RhLaP [I41md, No. 109], uniaxially strained by -0.8% along [110] | HISS+SOC | average DOS within approximately ±0.2 eV of the Fermi level 0.364 states/eV per atom | E_strained − E_unstrained 0.524 meV/atom | uniaxial stress (+ tensile, − compressive) -1.056 GPa
Al8Pt3Ni [Pm-3m, No. 221] | r2SCAN meta-GGA | ρ_calc 7.168 g/cm^3 | mean nearest-neighbour (NN) spacing 2.477 angstrom | a-axis lattice constant 5.840 angstrom | average distance from Pt to its 8 nearest neighbors 2.556 angstrom | average distance from Ni to its 8 nearest neighbors 2.451 angstrom
Mg2In2O5 [R3m] | rev-vdW-DF2 | calculated energy band gap 1.54 eV
Zn2Cd2SeTe3 [R3m, No. 160] | TASK | hole eff. mass (directional harmonic avg.) 0.345 m_0
IrRbS2 [R3m, No. 160] | GGA-PBEsol | volume per atom 20.7 Å³ per atom
LiGeTaO5 [C2/c, No. 15] | GGA-PBEsol | volume per atom 12.0 Å³ per atom [observed: volume = 12.53 Å³/atom (293 K, diffraction)]
BaWS4 [I41/a] | r2SCAN+D3(BJ) | volume per atom 28.2 Å³ per atom
AgCuZrMg [F-43m, No. 216] | PET-OMAD-S (machine-learned potential) | formation energy -0.14 eV per atom
Al4GeSiO10 [Amm2, No. 38] | GGA-PBEsol | static relative permittivity 11.4
AuNa3Te2 [R-3c, No. 167] | r2SCAN+D4 | static relative permittivity 8.8
Ti2Si [I4/mcm, No. 140] | r2SCAN+SOC | volume per atom 15.4 Å³ per atom
Hf5S3Se5Te2 [P3m1, No. 156], under biaxial strain of +1.5% in the (0001) plane | SOGGA | average DOS within approximately ±0.4 eV of the Fermi level 0.230 states/eV per atom
C11b Cr2Al [I4/mmm], -2% uniaxial strain along [100] | DFT-LDA | lowest ω_opt(Γ) (< 0 if imaginary) 234.9 cm⁻¹
Ta2SrO6 [P-31m, No. 162] | r2SCAN meta-GGA | calculated direct band gap 4.892 eV [observed: Ta2SrO6 (orthorhombic, Pnma): band gap = 4.4 eV]
A15 IrMo3 | PET-OMat-S (machine-learned potential) | lowest ω_opt(Γ) (< 0 if imaginary) 93.19 cm⁻¹
Zn6SeTe5 [Pmm2, No. 25] | HSE06 hybrid DFT | m_e* 0.12 m_0